1. BiTeF (space group P63mc): DFT (PBEsol) calculated bandgap energy 1.04 eV
2. SrCaAuSb (space group I-4m2): N12-SX volume 28.4 Å³ per atom
3. C15 HfV2 (space group #227): r²SCAN+rVV10 DOS within ~0.2 eV of EF 2.360 states/eV per atom
4. Ga3AlN3As (space group Pm), -2.4% biaxial strain in the (001) plane: hybrid DFT (HSE06) volume 13.1 Å³ per atom
5. ordered AlP0.8Sb0.2 (space group #119): DFT (PBEsol) (remark: doubtful) ε∞ (isotropic average) 9.154, mean phonon thermal conductivity κph at a temperature of 300 K 26.08 W/m-K, phonon thermal conductivity perpendicular to the c-axis at room temperature 32.91 W/m-K, orientation-averaged phonon thermal conductivity at room temperature for isotopically pure material 26.27 W/m-K, orientationally averaged refractive index in the long-wavelength limit 3.026
6. CuGa3As2Se2 (space group #115): DFT (r2SCAN) (remark: doubtful: the gap is so narrow that the bands may be inverted) electron effective mass m* 0.04 m_e
7. NiAu2Zn (space group #99): DFT (r2SCAN) DOS within ~0.2 eV of EF 0.408 states/eV per atom, average Fermi velocity 7.190 10⁵ m/s, direction-averaged ωp 6.484 eV, ωp (basal plane) 6.223 eV, intraband plasma frequency ωp (E ∥ c) 6.978 eV, ρ × λ (directional average) 9.174 10⁻¹⁶ Ω m²
8. InGeTe2 (space group R-3m), +3% biaxial strain in the (0001) plane: DFT (r2SCAN) basal-plane ρλ 16.95 10⁻¹⁶ Ω m², bulk resistivity × MFP, c direction 13.54 10⁻¹⁶ Ω m², strain energy 10.32 meV per atom, direction-averaged in-plane stress σip (positive for tension) 1.864 GPa
9. SrLa2Au (space group #99): DFT (PBEsol) basal-plane ρλ 14.32 10⁻¹⁶ Ω m², bulk resistivity × MFP, c direction 20.02 10⁻¹⁶ Ω m², polycrystalline Poisson's ratio ν (Hill average) 0.257, polycrystalline longitudinal elastic wave velocity vl 2.689 km s⁻¹, S-wave velocity of the polycrystalline material 1.538 km s⁻¹, Debye temperature (elastic) 159.8 K
10. Ba3B2Hf3O12 (space group P-62m): r²SCAN+D3(BJ)-ATM volume 14.2 Å³ per atom
11. MgPb2S2Se (space group #139): r²SCAN50 calculated bandgap energy 3.58 eV
12. Ni4N (space group Pm-3m), +2.4% biaxial strain in the (001) plane: hybrid DFT (HSE06) (remark: doubtful) volume 11.0 Å³ per atom
13. LaCuAl3 (space group #107): DFT (PBEsol) bulk resistivity at room temperature 13.2 μΩ-cm
14. CdSiN2 (space group I-42d): TPSS volume 12.0 Å³ per atom
15. AlB7N8 (space group #156), +1% biaxial strain in the (0001) plane: MGGAC calculated bandgap energy 4.28 eV
16. In2ZnGeN4 (space group #82): DFT (PBEsol) heat of formation -0.12 eV per atom
17. TiV2Mo (space group #216): hybrid DFT (HSE06) volume 14.4 Å³ per atom
18. RbTlInNbTe4 (space group #23): PET-OMat-S (machine-learned potential) volume 39.4 Å³ per atom
19. Au2BrI (space group P-421m): r²SCAN-L (remark: doubtful: it includes the strain energy of another functional's geometry) heat of formation -0.23 eV per atom
20. Mg2AlNO2 (space group #36): DFT (r2SCAN) crystal density 2.951 g/cc, mean nearest-neighbour distance 1.894 angstrom, unit cell dimension a 9.523 angstrom, unit cell dimension b 5.606 angstrom, lattice parameter c 5.127 angstrom, ⟨dNN⟩ (Mg site, 4-fold coordination) 2.011 angstrom
21. Hf2TiN2 (space group #160): DFT (PBEsol) direction-averaged ωp 3.108 eV, ωp (basal plane) 3.128 eV, intraband plasma frequency ωp (E ∥ c) 3.070 eV, ρ × λ (directional average) 13.05 10⁻¹⁶ Ω m², basal-plane ρλ 12.52 10⁻¹⁶ Ω m², bulk resistivity × MFP, c direction 14.25 10⁻¹⁶ Ω m²
22. CaCu4P2 (space group #166): SOGGA heat of formation -0.45 eV per atom
23. CuGePAs (space group #160): PET-OMat-S (machine-learned potential) volume 20.5 Å³ per atom
24. ordered Ge0.625Si0.375 (space group #160), +1.2% uniaxial strain along [11-20]: hybrid DFT (HSE06) (remark: without LO-TO splitting) highest Γ-point phonon frequency 415 1/cm
25. ZrPtGe (space group #216), -3% biaxial strain in the (001) plane: DFT (PBEsol) volume 18.7 Å³ per atom [measured: unstrained ZrPtGe (Pnma): volume = 16.91 Å³/atom (295 K, diffraction)]
26. PbGe3Se2Te2 (space group #8): PET-OMat-S (machine-learned potential) (remark: without LO-TO splitting) highest Γ-point phonon frequency 175 1/cm
27. Ba2AlAu (space group #156): rSCAN DOS within ~0.2 eV of EF 1.094 states/eV per atom, average Fermi velocity 2.613 10⁵ m/s
28. WRhCu2 (space group P4/mmm): DFT (LDA) DOS within ~0.2 eV of EF 1.125 states/eV per atom, average Fermi velocity 3.024 10⁵ m/s
29. YAuAgAl (space group F-43m), on the lattice of YAuAgIn: DFT (PBEsol) DOS within ~0.2 eV of EF 0.412 states/eV per atom, average Fermi velocity 6.819 10⁵ m/s, direction-averaged ωp 5.092 eV, ρ × λ (directional average) 14.14 10⁻¹⁶ Ω m²
30. CoRhAs2 (space group #31): DFT (r2SCAN) average distance from Co to its 10 nearest neighbors 2.632 angstrom
31. Ag2InGaSeTe3 (space group #1): DFT (r2SCAN) (remark: without LO-TO splitting) highest Γ-point phonon frequency 218 1/cm
32. CdZn3Ge2O8 (space group #166): DFT (PBEsol) calculated bandgap energy 1.07 eV